Computed values

At the PET-MAD-S 1.6 (machine-learned potential) level, Ra2LaBiO6 (C2/m) shows an atomic volume of 17.7 Å³ per atom.
At the r2SCAN level, Rb₂NaAgTiSe₄ (C222) (under 2 GPa pressure) shows an atomic volume of 29.0 Å³ per atom.
At the HISS level, CaRhNiSi₂ (I4̄m2) shows an atomic volume of 15.6 Å³ per atom.
According to HSE12s, NbRuNiCu (P-1) has an atomic volume of 13.1 Å³ per atom.
According to PET-OMAD-S (machine-learned potential), Ir₂Rh₂Cu (Cm) (under 5 GPa pressure) has an atomic volume of 13.1 Å³ per atom.
According to PBEsol, MgTaCu4 (F-43m) has an atomic volume of 13.4 Å³ per atom.
At the BEEF-vdW level, BaZn (Cmcm) shows an atomic volume of 36.5 Å³ per atom.
According to PBEsol, La2Rh (R-3m) (remark: doubtful: it relaxed to a cell whose proportions differ from the given one's by over 8%) has an atomic volume of 29.4 Å³ per atom.
According to HSE06, C40 molybdenum disilicide (under biaxial strain of +2.4% in the (101̄0) plane) has an atomic volume of 13.7 Å³ per atom. When unstrained MoSi2 (I4/mmm) is measured, the volume is 13.42 Å³/atom (diffraction).
At the PBEsol level, Sr₂HfPtO₆ (C2/m) shows an atomic volume of 12.8 Å³ per atom.
At the OFR2 level, Li₄HfS₄ (I4̄2m) shows an atomic volume of 21.0 Å³ per atom.
According to LDA, Ni₅SiAs (P4/mmm) has an atomic volume of 11.2 Å³ per atom.
At the r2SCAN level, YSc3In2N6 (P3m1) shows an atomic volume of 12.3 Å³ per atom.
According to PBEsol, MgGa₂ (R32) has an atomic volume of 18.4 Å³ per atom. As measured, MgGa2 (P63/mmc) has a volume of 19.01 Å³/atom (diffraction).
According to PBEsol, Ga₂AlP₂Sb (P3m1) (under 1.5 GPa pressure) has an atomic volume of 22.4 Å³ per atom.
According to MACE-MPA-0 (machine-learned potential), Mg₂SeTe (I4̄2d) (under biaxial strain of -1.2% in the (001) plane) has an atomic volume of 30.1 Å³ per atom.